First-principles data

| Compound | Symmetry | Case | Theory | Calculated lowest direct band-gap energy E$_{dir}$ [eV] | lab value |
|---|---|---|---|---|---|
| CaAg$_2$GeO$_4$ | I-42m, tetragonal | [100] axis strained by +2.4%, remaining dimensions unchanged | PBE0@PBE | 2.674 | - |
| zinc-blende ZnS | - | - | HSE06@PBE | 3.425 | band gap 3.7 eV (zincblende, 300 K) |
| Cs2RbInF6 | Fm-3m, cubic | - | PBE0 | 8.723 | - |
| Tl$_6$WO$_6$ (thallium tungsten oxide) | R-3, rhombohedral | - | HSE06@PBE | 2.619 | - |
| Zn$_2$Cd$_4$SeTe$_5$ | Pmm2, orthorhombic | - | PBE0@PBE | 2.216 | - |
| Bi$_4$PO$_4$Br | C2/m, monoclinic | lattice parameters set to Bi$_4$PO$_4$I values | HSE | 0.908 | - |
| zirconium nitride chloride (ZrNCl) | R-3m, rhombohedral | 3 GPa | DFT-LDA | 2.098 | ZrNCl (R-3m) at ambient pressure: smallest direct gap 3.4 eV (at an unstated temperature, by optical absorption) |
| InB$_6$N$_7$ | Fmm2, orthorhombic | - | HSE | 4.626 | - |
| diamond cubic Si | Fd-3m | - | GW (G0W0@LDA) | 3.182 | smallest direct gap 3.5 eV (approximate value) |
| rutile NiF2 | P42/mnm | - | r²SCAN | 3.046 | band gap 9.0 eV |
| HfTiO4 | P21/c | -2% uniaxial strain along [100] | r2SCANh | 3.497 | - |
| PbAl2ZrO6 | P4/mmm | on the lattice of BaAl2ZrO6 | HSE06@PBE | 4.167 | - |
| SnSi$_{13}$ (tin silicide) | R3, rhombohedral | - | HSE03 | 1.857 | - |
| WMo3S8 | Pmm2 | - | PBE0@PBE | 2.600 | - |
| HfSiC$_2$ | P6$_3$mc, hexagonal | lattice parameters set to TiSiC$_2$ values | GGA-PBEsol | 0.868 | - |
| berlinite (AlPO4) | P3121 | - | PBE0@PBE | 8.604 | - |
| Pb$_3$S$_2$Se | P-3m1, trigonal | ε$_{biax}$ = -2% in the (0001) plane | HSE | 0.636 | - |
| InGa$_3$Al$_2$N$_6$ (indium gallium aluminum nitride) | P3m1, trigonal | ε$_{biax}$ = +2.4% in the (0001) plane | rSCAN | 1.334 | - |
| CuInSn2P4 | I-4 | +2.4% shear strain between [100] and [001] | GGA-PBE | 0.186 | - |
| Li$_2$MgC$_2$O$_6$ | R-3, rhombohedral | - | PW91 | 5.291 | - |
| Ge2SiN4 | Cc | +3.38% shear strain between [010] and [001] | optB88-vdW | 2.780 | - |
| Cd$_2$SeTe | R3m, rhombohedral | - | PBE0@PBE | 1.606 | - |
| HfZrSn$_2$Se$_8$ (hafnium zirconium tin selenide) | - | two-dimensional structure | HSE | 1.745 | - |
| CaAl2ZrO6 | P4/mmm | - | DFT-LDA | 2.456 | - |